First-principles data

We ran DFT-PBEsol on NiPtSi2 [P4mm, #99] and found that its unit-cell parameter a is 3.262 angstrom, its c is 4.844 angstrom, its ρ is 9.987 g/cm^3, its mean NN distance is 2.348 angstrom and its minimum interatomic distance is 2.300 angstrom.
When AlGaP2 [P3m1, #156] is calculated with DFT-PBEsol, the unit-cell parameter a is 3.846 angstrom, the c is 6.333 angstrom, the ρ is 3.247 g/cm^3, the mean NN distance is 2.359 angstrom and the minimum interatomic distance is 2.358 angstrom.
We ran DFT-PBEsol on InAl2P2As [Imm2] and found that its unit-cell parameter a is 3.998 angstrom, its unit cell dimension b is 12.04 angstrom, its c is 5.666 angstrom, its ρ is 3.721 g/cm^3, its mean NN distance is 2.412 angstrom and its minimum interatomic distance is 2.368 angstrom.
We ran DFT-PBE on Hf3Sb [P63/mmc, #194] and found that its unit-cell parameter a is 6.218 angstrom and its c is 5.154 angstrom.
When CrMo3N4 [P-3m1, #164] is calculated with DFT-PBEsol, the unit-cell parameter a is 2.811 angstrom and the c is 10.96 angstrom.
When lead replacing indium (Pb_In) in AlGa2InO6 [R3, #146] (1 out of 4) is calculated with DFT-PBEsol, the unit-cell parameter a is 5.096 angstrom, the c is 13.62 angstrom, the ⟨d⟩ from the doped site to its 6 NNs is 2.318 angstrom and the volumetric strain based on volume per atom is 1.275 %.
When gallium replacing germanium (Ga_Ge) (site 4 of 5) in Ge5Si3 [P3m1, #156] (1 out of 45) is calculated with DFT-PBE, the unit-cell parameter a is 3.974 angstrom, the c is 13.08 angstrom, the ⟨d⟩ from the doped site to its 4 NNs is 2.435 angstrom and the volumetric strain based on volume per atom is -0.001 %.
When zinc replacing aluminum (Zn_Al) (site 3 of 3) in Al3In3As5Sb [Cm, #8] (dopant: Zn, 16.7%) is calculated with DFT-PBE, the unit-cell parameter a is 14.09 angstrom, the unit cell dimension b is 4.239 angstrom, the c is 12.17 angstrom, the ⟨d⟩ from the doped site to its 4 NNs is 2.511 angstrom and the volumetric strain based on volume per atom is -0.229 %.
When tellurium replacing selenium (Te_Se) in CdMgSSe [Pmm2, #25] (1 out of 8) is calculated with DFT-PBEsol, the unit-cell parameter a is 4.183 angstrom, the unit cell dimension b is 4.190 angstrom, the c is 5.850 angstrom, the ⟨d⟩ from the doped site to its 4 NNs is 2.743 angstrom and the volumetric strain based on volume per atom is 1.394 %.
When Pt5CdP [P4/mmm] is calculated with DFT-PBE, the unit-cell parameter a is 3.973 angstrom, the c is 7.132 angstrom, the ρ is 16.50 g/cm^3, the mean NN distance is 2.551 angstrom and the average nearest-neighbor distance around P (CN = 8) is 2.447 angstrom.
When BiInZnNi [P3m1, #156] is calculated with DFT-PBEsol, the unit-cell parameter a is 4.276 angstrom, the c is 5.015 angstrom, the ρ is 9.365 g/cm^3, the mean NN distance is 2.562 angstrom and the minimum interatomic distance is 2.436 angstrom.
We ran DFT-PBE on Ir substituting for Pt in CoPtNi [P3m1] (1 in 9) and found that its unit-cell parameter a is 2.651 angstrom, its c is 6.313 angstrom, its ⟨d⟩ from the doped site to its 12 NNs is 2.648 angstrom and its volumetric strain based on volume per atom is -0.347 %.
We ran DFT-PBEsol on carbon replacing nitrogen (C_N) (site 2 of 4) in Al3GaN4 [P3m1, #156] (doped at 1 in 16, biaxially strained by +3% in the (0001) plane) and found that its unit-cell parameter a is 3.224 angstrom, its c is 9.953 angstrom, its ⟨d⟩ from the doped site to its 4 NNs is 1.978 angstrom and its volumetric strain based on volume per atom is 0.501 %.
When tin replacing indium (Sn_In) (next to 1 As and 3 P) in In2PAs [R3m, #160] (1 out of 14) is calculated with DFT-PBE, the unit-cell parameter a is 4.301 angstrom, the c is 21.23 angstrom, the ⟨d⟩ from the doped site to its 4 NNs is 2.645 angstrom and the volumetric strain based on volume per atom is 0.813 %.
We ran DFT-PBEsol on YCo2Ge2 [I4/mmm] and found that its unit-cell parameter a is 3.907 angstrom, its c is 10.03 angstrom, its ρ is 7.635 g/cm^3, its mean NN distance is 2.455 angstrom and its minimum interatomic distance is 2.308 angstrom. Measurements on it find a = 3.97, c = 10.06 Å (ThCr2Si2-type tetragonal, 300 K, powder x-ray diffraction).
We ran DFT (r2SCAN) on AgZr [R-3m, #166] and found that its unit-cell parameter a is 2.999 angstrom and its c is 15.39 angstrom.